Calculated properties

LiNbIrAl (space group F-43m, no. 216) | r2SCAN meta-GGA | mean atomic volume: 14.5 Å³/atom
Ce2AsCl2I (space group P4mm, no. 99) | PET-OMat-S (machine-learned potential) | frequency of the lowest Γ-point optical mode (negative values denote imaginary frequencies): 36.50 cm-1
Au4MnTe4 (space group I-42m, no. 121) | r2SCAN meta-GGA | a-axis length: 6.219 Å | lattice constant c: 12.83 Å | ρ_calc: 9.056 g cm⁻³ | mean nearest-neighbour (NN) spacing: 2.685 Å
Al8P5As3 (space group Pm) | GFN1-xTB (tight binding) | energy per atom referenced to the Amm2-ordered phase with 38% unlike pairs: -4.310 meV/atom
Sc2LiCu2 (space group I4/mmm, no. 139) | HSE06 hybrid DFT | frequency of the lowest Γ-point optical mode (negative values denote imaginary frequencies): 106.8 cm-1
Ba2TiSnO6 (space group P4/mmm, no. 123), +3.6% shear strain between [001] and [110] | PBEsol+U | conduction-band effective mass: 0.40 m_e
C12H8AgN5O3 (space group C2, no. 5), at 3 GPa | rVV10 | conduction-band effective mass: 1.96 m_e
xenon (space group Fm-3m, no. 225) | rVV10 | optical absorption threshold at 10 per micron: 6.562 eV | reflectivity R(λ = 589 nm): 6.743 % | n(589 nm): 1.702 | imaginary part of the refractive index at 589 nm: 0.000 | n(193 nm): 2.177 | imaginary part of the refractive index at 193 nm: 0.136 [measured: Xe (solid, Fm-3m): refractive index 1.443 (at 546.1 nm, solid at the triple point)]
TiCo5Al4 (space group P4/mmm, no. 123), +1% uniaxial strain along [110] | DFT (PBEsol) | a-axis length: 2.890 Å | lattice constant c: 14.01 Å | ρ_calc: 6.393 g cm⁻³ | mean nearest-neighbour (NN) spacing: 2.460 Å | shortest bond length from Al to its first coordination sphere: 2.451 Å | distance from Al to its farthest first-shell neighbor: 2.890 Å
In2Al3P4Sb (space group Cm, no. 8) | PET-MAD-S 1.6 (machine-learned potential) (remark: without LO-TO splitting) | highest phonon wavenumber at q = 0 (without LO–TO splitting): 423 cm-1
cubic trihafnium tetranitride (space group I-43d, no. 220), +1.2% uniaxial strain along [111] | HSE06 hybrid DFT | conduction-band effective mass: 0.38 m_e
ScTiPt (space group P-62m, no. 189) | r²SCAN+rVV10 | average DOS within approximately ±0.2 eV of the Fermi level: 0.583 states/eV per atom
ZnTi2O4 (space group Cmcm, no. 63) | r2SCAN meta-GGA | ρ_calc: 5.403 g cm⁻³ | mean nearest-neighbour (NN) spacing: 2.035 Å | a-axis length: 2.891 Å | lattice constant b: 9.556 Å | lattice constant c: 10.02 Å | mean bond length between the Ti site and its 6 nearest neighbours: 2.041 Å
Ni2AuBi (space group F-43m, no. 216) | DFT-LDA | formation energy from the elements: 0.33 eV atom⁻¹
Ta3MoN2 (space group P3m1), -3% biaxial strain in the (0001) plane | r2SCAN meta-GGA | a-axis length: 2.976 Å | lattice constant c: 10.01 Å | ρ_calc: 14.42 g cm⁻³ | mean nearest-neighbour (NN) spacing: 2.152 Å | shortest bond length from Mo to its first coordination sphere: 2.136 Å | distance from Mo to its farthest first-shell neighbor: 2.136 Å
PtSTe (space group F-43m, no. 216) | r2SCAN meta-GGA | bulk modulus K: 51 GPa
Ba6Bi3N2 (space group I4/mmm, no. 139), +2% uniaxial strain along [110] | r2SCAN meta-GGA | mean transverse strain ε_trans: -0.517 %
BaHTeI (space group P63mc, no. 186) | DFT-LDA (remark: doubtful: it relaxed to a cell whose proportions differ from the given one's by over 8%) | mean atomic volume: 32.7 Å³/atom
Rb3CrH6 (space group Fm-3m, no. 225) | DFT-LDA | mean atomic volume: 15.7 Å³/atom
stillwellite-type lead borophosphate | r2SCAN meta-GGA | mean atomic volume: 11.9 Å³/atom [measured: volume 11.55 Å³/atom (diffraction)]
Ca5B3O9F (space group Cm) | r2SCAN meta-GGA | median optical transition energy: 11.09 eV
Cu5Co7 (space group P3m1) | TM (remark: doubtful: it includes the strain energy of another functional's geometry) | formation energy from the elements: 0.08 eV atom⁻¹
RuPdP (space group F-43m, no. 216) | PET-OMat-S (machine-learned potential) | bulk modulus K: 205 GPa
ScSnH5 (space group Immm, no. 71) | DFT (PBEsol) | formation energy from the elements: 0.10 eV atom⁻¹